{"compound": "CuO", "space_group": "P4/nmm", "experiment": "CuO (C2/c): volume = 9.85 Å³/atom (diffraction)", "method": "rev-vdW-DF2", "cell volume per atom [Å^3/atom]": 11.8}
{"compound": "PtNiSi", "space_group": "F-43m", "system": "at 10 GPa", "method": "DFT-PBE", "lattice constant a [Å]": 5.521, "density [g/cm³]": 11.12, "average nearest-neighbor distance [Å]": 2.391, "minimum first-shell distance around Si [Å]": 2.391, "maximum first-shell Si–neighbour separation r_max [Å]": 2.391, "volumetric change [%]": -4.999}
{"compound": "TiP", "space_group": "P6₃/mmc", "method": "DFT (LDA)", "computed E_gap [eV]": 0.00}
{"compound": "FeCoPtNi", "space_group": "Pmmm", "system": "biaxially strained by +2% in the (001) plane", "method": "EAM (force field)", "E_strained − E_unstrained [meV atom⁻¹]": 2.906, "direction-averaged in-plane stress σip (positive for tension) [GPa]": 1.759}
{"compound": "LaZnSbO", "space_group": "P4/nmm", "method": "SevenNet-l3i5 (machine-learned potential)", "bulk modulus K [GPa]": 58}
{"compound": "WMoGeSi3", "space_group": "P4mm", "system": "+3.6% biaxial strain in the (001) plane, other dimensions held", "method": "PET-MAD-S 1.6 (machine-learned potential)", "E_strained − E_unstrained [meV atom⁻¹]": 48.11, "direction-averaged in-plane stress σip (positive for tension) [GPa]": 14.59}
{"compound": "RuWO₅", "space_group": "I4mm", "system": "external pressure of 3 GPa", "method": "DFT-PBEsol", "magnetic moment [μB per atom]": 0.10}
{"compound": "ordered Cd₀.₂Mg₀.₈O", "space_group": "I4̄m2", "method": "DFT-PBEsol", "remark": "doubtful", "mh* (harmonic average over directions) [m_0]": 1.438}
{"compound": "IrNi₂Cu₂Al₅", "space_group": "Cm", "method": "PET-OMat-S (machine-learned potential)", "remark": "without LO-TO splitting", "ω_max(Γ) [cm-1]": 382}
{"compound": "Ag3Cu3SnSb", "space_group": "Pmm2", "system": "+2% biaxial strain in the (001) plane, other dimensions held", "method": "PET-OMAD-S (machine-learned potential)", "E_strained − E_unstrained [meV atom⁻¹]": 8.905, "direction-averaged in-plane stress σip (positive for tension) [GPa]": 3.963}
{"compound": "Ga₃Al₃NP₅", "space_group": "Cm", "method": "MACE-MPA-0+D3(BJ) (machine-learned potential)", "lowest ω_opt(Γ) (< 0 if imaginary) [cm-1]": 81.11}
{"compound": "AlCuO2", "space_group": "P63/mmc", "system": "on the lattice of ScCuO2", "method": "DFT-PBE", "average nearest-neighbor distance [Å]": 1.975, "mean distance d_avg of the 6 nearest atoms from the Al site [Å]": 2.094}
{"compound": "Pt₂NiAg₂Cu₇", "space_group": "Pmm2", "system": "biaxially strained by +1% in the (001) plane", "method": "DFT (LDA)", "computed E_gap [eV]": 0.00}
{"compound": "CrFeHgZn", "space_group": "P4mm", "method": "SevenNet-0 (machine-learned potential)", "remark": "not the ground state", "ΔEf [eV atom⁻¹]": 0.29}
{"compound": "ordered Hf₀.₅Zr₀.₅SnSe₄", "space_group": "C2", "system": "biaxially strained by -2% in the (010) plane", "method": "DFT (r2SCAN)", "remark": "doubtful", "mh* (harmonic average over directions) [m_0]": 0.697}
{"compound": "Pb2TiMoO6", "space_group": "Fm-3m", "method": "DFT (r2SCAN)", "remark": "doubtful", "magnetic moment [μB per atom]": 0.20}
{"compound": "Li₈GeO₆", "space_group": "R3̄", "system": "biaxially strained by +0.8% in the (0001) plane", "method": "DFT-PBEsol", "E_strained − E_unstrained [meV atom⁻¹]": 0.516, "direction-averaged in-plane stress σip (positive for tension) [GPa]": 1.807}
{"compound": "Sc₂O₃", "space_group": "R3̄c", "system": "external pressure of 2 GPa", "experiment": "Sc2O3 (cubic, Ia-3) at ambient pressure: density = 3.86 g/cm³ (293 K)", "method": "DFT-PBEsol", "lattice constant a [Å]": 5.308, "lattice constant c [Å]": 14.08, "density [g/cm³]": 4.000, "average nearest-neighbor distance [Å]": 2.053, "mean distance d_avg of the 6 nearest atoms from the Sc site [Å]": 2.116}
{"compound": "ordered In₀.₅Al₀.₅N", "space_group": "P3m1", "system": "biaxially strained by +1.5% in the (0001) plane", "experiment": "In0.5Al0.5N (alloy, wurtzite, P63mc): optical gap = 2.56 eV (film, sputtered on sapphire, degenerate n-type 10^20-10^21 cm-3, Burstein-Moss shifted)", "method": "DFT-PBE", "computed Eg^dir [eV]": 0.922}
{"compound": "ordered InP₀.₂₅As₀.₇₅", "space_group": "Pmm2", "method": "PET-MAD-S 1.6 (machine-learned potential)", "elastic Debye temperature θD [K]": 238.9}
{"compound": "GaTe", "system": "2D slab, uniaxial ΔL/L0 = +6% along the in-plane direction orthogonal to a shortest lattice vector", "method": "WC", "me* [m_0]": 0.11}
{"compound": "ordered Ga₀.₅Al₀.₅P₀.₅Sb₀.₅", "space_group": "Pmm2", "method": "r2SCAN+D3(BJ)", "lowest ω_opt(Γ) (< 0 if imaginary) [cm-1]": 82.45}
{"compound": "NiO", "space_group": "R3̄m", "system": "+2.4% (112̄0) biaxial strain, out-of-plane dimension fixed", "method": "rigid-ion Morse (force field)", "E_strained − E_unstrained [meV atom⁻¹]": 14.21, "direction-averaged in-plane stress σip (positive for tension) [GPa]": 9.697}
{"compound": "Ga₂AlN₃", "space_group": "P3m1", "method": "DFT (r2SCAN)", "mh* (harmonic average over directions) [m_0]": 0.484}
{"compound": "PbGaSnH", "space_group": "P3m1", "method": "DFT-PBE", "density [g/cm³]": 7.535, "lattice constant a [Å]": 4.510, "lattice constant c [Å]": 4.962, "mean distance d_avg of the 3 nearest atoms from the Pb site [Å]": 2.610}
{"compound": "Ca₃AsCl₃", "space_group": "Pm3̄m", "method": "GW (G0W0@PBEsol)", "computed E_gap [eV]": 3.31}
{"compound": "MgPdTe₄", "space_group": "P2₁/c", "method": "DFT (LDA)", "remark": "doubtful: it includes the strain energy of another functional's geometry", "ΔEf [eV atom⁻¹]": -0.37}
{"compound": "hexagonal CdS", "experiment": "shear modulus = 15 GPa (hexagonal, polycrystal, 293 K), Young's modulus = 45 GPa, C11 = 84.31 GPa (hexagonal, single crystal, 298 K), C12 = 50.4 GPa (greenockite, single crystal, 298 K, constant electric field), C13 = 51 GPa, C33 = 93.8 GPa (hexagonal, single crystal, constant electric field)", "method": "MACE-MPA-0+D3(BJ) (machine-learned potential)", "Hill shear modulus [GPa]": 11.34, "Young's modulus (Voigt–Reuss–Hill average) [GPa]": 31.85, "second-order elastic constant C11 [GPa]": 71.04, "second-order elastic constant C12 [GPa]": 53.88, "second-order elastic constant C13 [GPa]": 40.72, "second-order elastic constant C33 [GPa]": 88.53}
{"compound": "Pt₁₀AuAlP₂", "space_group": "Pmmm", "method": "MACE-MPA-0 (machine-learned potential)", "bulk modulus K [GPa]": 217}
{"compound": "NaCl-type GdN", "system": "biaxially strained by +1% in the (110) plane", "experiment": "unstrained GdN (Fm-3m): volume = 15.62 Å³/atom (diffraction)", "method": "DFT-PBE", "cell volume per atom [Å^3/atom]": 15.7}
{"compound": "rutile FeF2", "space_group": "P42/mnm", "system": "-1% biaxial strain in the (001) plane", "experiment": "FeF2 (amorphous): saturation moment per atom = 1.3 μB (film, approximate; saturated at high field, below 21 K, magnetization)", "method": "hybrid DFT (HSE06)", "magnetic moment [μB per atom]": 0.00}
{"compound": "Cu", "space_group": "Fm3̄m", "experiment": "transverse speed of sound = 2.26 km/s (293 K, isotropic solid), Debye temperature = 343 K (compiled low-temperature limit)", "method": "DFT-PBEsol", "polycrystalline transverse sound velocity [km s⁻¹]": 2.547, "elastic Debye temperature θD [K]": 379.1}